Calculated properties

At the HSE06 hybrid DFT level, GaAl$_5$P$_3$Sb$_3$ (space group Pmm2, orthorhombic) shows a calculated minimum direct band gap of 0.806 eV.
According to vdW-DF3-opt1, cubic zinc(II) sulfide (+1% uniaxial strain along [001]) has a calculated minimum direct band gap of 1.977 eV. In experiments on unstrained ZnS (β, F-43m), the band gap is 3.6 eV (0 K).
At the GW (G₀W₀@r2SCAN) level, MoSSe (space group Cm, monoclinic) shows a calculated minimum direct band gap of 2.052 eV.
At the HSE06 hybrid DFT level, γ-caesium lead iodide (space group Pnma, orthorhombic) (-0.8% uniaxial strain along [100]) shows a calculated minimum direct band gap of 3.295 eV.
At the HISS+SOC level, ordered In$_{0.2}$Ga$_{0.8}$N (space group I$\bar{4}$, tetragonal) shows a calculated minimum direct band gap of 3.128 eV. In the lab, In0.2Ga0.8N (alloy, P63mc) shows a band gap of 2.58 eV (film, 51 nm, band-edge photoluminescence peak).
At the vdW-DF3-opt1 level, CaF2 (space group Fm-3m) (+3.38% shear strain between [110] and [001]) shows a calculated minimum direct band gap of 7.462 eV. Experimentally, unstrained CaF2 (fluorite, Fm-3m) has a smallest direct gap of 11.7 eV (single crystal, Γ15-Γ1 interband transition, above exciton peak, reflection spectra).
According to evGW0@PBEsol, AlGe$_2$Sb (space group I$\bar{4}$2d, tetragonal) (on the lattice of GaGe2Sb) has a calculated minimum direct band gap of 0.767 eV.
At the HSE06 hybrid DFT level, Cu$_3$NbSeTe$_3$ (space group R3m, rhombohedral) shows a calculated minimum direct band gap of 2.186 eV.